DFT results

At the GW (G0W0@r2SCAN) level, MgCu2SiTe3S [No. 8] shows a quasiparticle weight at valence top of 0.74 and a quasiparticle weight at conduction bottom of 0.78.
According to GW (G0W0@r2SCAN), Cu4La4O4Se3S [No. 99] has a quasiparticle weight at valence top of 0.74 and a quasiparticle weight at conduction bottom of 0.80.
According to GW (G0W0@HSE06), HgCu2GeSeS3 [No. 8] has a quasiparticle weight at valence top of 0.74 and a quasiparticle weight at conduction bottom of 0.79.
At the GW (G0W0@r2SCAN) level, Cu2HgSiTeS3 [Cm] shows a quasiparticle weight at valence top of 0.71 and a quasiparticle weight at conduction bottom of 0.76.
According to GW (G0W0@r2SCAN), AgInTe2 [I-42d] has a quasiparticle weight at valence top of 0.74 and a quasiparticle weight at conduction bottom of 0.77.
According to GW (G0W0@HSE06), SnMgCu2Te4 [No. 82] has a quasiparticle weight at valence top of 0.75 and a quasiparticle weight at conduction bottom of 0.77.
When Bi6Ca4O13 (Amm2) is measured, the band gap is 2.82 eV (powder, diffuse reflectance). At the GW (G0W0@r2SCAN) level, Bi6Ca4O13 [No. 38] shows a quasiparticle weight at valence top of 0.76, a quasiparticle weight at conduction bottom of 0.81 and a theoretical band gap with spin-orbit coupling of 3.20 eV.
According to GW (G0W0@r2SCAN), Ag2CuPS4 [I-4] has a quasiparticle weight at valence top of 0.73 and a quasiparticle weight at conduction bottom of 0.79.
At the GW (G0W0@HSE06) level, In2AgAsS2 [No. 119] shows a quasiparticle weight at valence top of 0.77 and a quasiparticle weight at conduction bottom of 0.80.
In experiments on Ba0.25Sr0.75TiO3 (alloy, Pm-3m), the band gap is 3.4 eV (film, UV-vis spectrophotometry). At the GW (G0W0@r2SCAN) level, ordered Ba0.25Sr0.75TiO3 [No. 123] shows a quasiparticle weight at valence top of 0.73, a quasiparticle weight at conduction bottom of 0.75 and a theoretical band gap with spin-orbit coupling of 3.56 eV.
At the GW (G0W0@r2SCAN) level, Cu2HgSiSeS3 [Cm] shows a quasiparticle weight at valence top of 0.70 and a quasiparticle weight at conduction bottom of 0.76.
According to GW (G0W0@HSE06), CdAg2GeTe3Se [No. 8] has a quasiparticle weight at valence top of 0.75 and a quasiparticle weight at conduction bottom of 0.76.
According to GW (G0W0@r2SCAN), SrTiO3 (strontium titanium trioxide) [No. 167] has a quasiparticle weight at valence top of 0.74 and a quasiparticle weight at conduction bottom of 0.75.
According to GW (G0W0@r2SCAN), CuAgLa2O2Se2 [No. 115] has a quasiparticle weight at valence top of 0.75 and a quasiparticle weight at conduction bottom of 0.80.
According to GW (G0W0@r2SCAN), Ni2Y2O7 [No. 227] has a quasiparticle weight at valence top of 0.66 and a quasiparticle weight at conduction bottom of 0.66.
According to GW (G0W0@HSE06), TaAgS3 [No. 63] has a quasiparticle weight at valence top of 0.78 and a quasiparticle weight at conduction bottom of 0.78.
According to GW (G0W0@r2SCAN), In5CuSe4S4 [No. 111] has a quasiparticle weight at valence top of 0.66 and a quasiparticle weight at conduction bottom of 0.76.
According to GW (G0W0@HSE06), Cu2GeSe3 (copper germanium selenide) [No. 9] has a quasiparticle weight at valence top of 0.71 and a quasiparticle weight at conduction bottom of 0.74.
According to GW (G0W0@HSE06), HfCu2Te3 [No. 12] has a quasiparticle weight at valence top of 0.77 and a quasiparticle weight at conduction bottom of 0.77.
According to GW (G0W0@r2SCAN), SrAgP [P63/mmc] has a quasiparticle weight at valence top of 0.76 and a quasiparticle weight at conduction bottom of 0.78.
At the GW (G0W0@r2SCAN) level, In3CuP2Te2 [No. 115] shows a quasiparticle weight at valence top of 0.69 and a quasiparticle weight at conduction bottom of 0.73.
According to GW (G0W0@r2SCAN), AgKSe [No. 129] has a quasiparticle weight at valence top of 0.76 and a quasiparticle weight at conduction bottom of 0.80.
According to GW (G0W0@r2SCAN), MgCu2SiS4 [No. 121] has a quasiparticle weight at valence top of 0.72 and a quasiparticle weight at conduction bottom of 0.80.
According to GW (G0W0@r2SCAN), ordered GaAs0.875P0.125 [No. 216] has a quasiparticle weight at valence top of 0.78, a quasiparticle weight at conduction bottom of 0.79 and a theoretical band gap with spin-orbit coupling of 1.52 eV.
According to GW (G0W0@r2SCAN), ZnLa2BaO5 [No. 140] has a quasiparticle weight at valence top of 0.77 and a quasiparticle weight at conduction bottom of 0.82.
At the GW (G0W0@r2SCAN) level, ordered Cd0.5Zn0.5O [No. 33] shows a quasiparticle weight at valence top of 0.70 and a quasiparticle weight at conduction bottom of 0.78.
According to GW (G0W0@HSE06), Cu2HgSiTe2Se2 [C2] has a quasiparticle weight at valence top of 0.76 and a quasiparticle weight at conduction bottom of 0.79.
At the GW (G0W0@r2SCAN) level, Ni2Sc2O7 [Fd-3m] shows a quasiparticle weight at valence top of 0.68 and a quasiparticle weight at conduction bottom of 0.68.
According to GW (G0W0@r2SCAN), NiGa2S4 (nickel thiogallate) [No. 164] has a quasiparticle weight at valence top of 0.74 and a quasiparticle weight at conduction bottom of 0.79.
At the GW (G0W0@r2SCAN) level, Lu2Sr3O6 [No. 139] shows a quasiparticle weight at valence top of 0.77 and a quasiparticle weight at conduction bottom of 0.84.
At the GW (G0W0@HSE06) level, InCuTeS [No. 24] shows a quasiparticle weight at valence top of 0.76 and a quasiparticle weight at conduction bottom of 0.79.
According to GW (G0W0@r2SCAN), Ti2CaO5 [No. 55] has a quasiparticle weight at valence top of 0.74 and a quasiparticle weight at conduction bottom of 0.75.